First-principles data

cubic perovskite lead(II) titanate, relaxed from Pm-3m | PBEsol | mean atomic volume: 12.1 Å³ per atom; vs experiment: PbTiO3 (P4mm): volume = 12.62 Å³/atom (298 K, diffraction)
Mn3Pt2W3 (P-6m2), (11-20) plane strained biaxially by +1.5% | PBE | mean atomic volume: 14.4 Å³ per atom
ordered Ga0.5Al0.5Sb0.75As0.25 (Pm) | PBE | mean atomic volume: 28.4 Å³ per atom
ordered TiGa0.5Al0.5 (Pmmm) | PBE | mean atomic volume: 16.0 Å³ per atom
Mo3Nb (R-3m) | PBE | mean atomic volume: 16.4 Å³ per atom
calcium metavanadate (CaV2O6) (C2/m), -1% uniaxial strain parallel to [001] | SevenNet-l3i5 (machine-learned potential) | mean atomic volume: 15.5 Å³ per atom
TaCu (R-3m) | PBE | mean atomic volume: 15.7 Å³ per atom
wurtzite CdSe (P63mc), -0.5% uniaxial strain along [0001] | Stillinger-Weber (force field) | mean atomic volume: 27.6 Å³ per atom; vs experiment: unstrained CdSe (P63mc): volume = 28.05 Å³/atom (diffraction)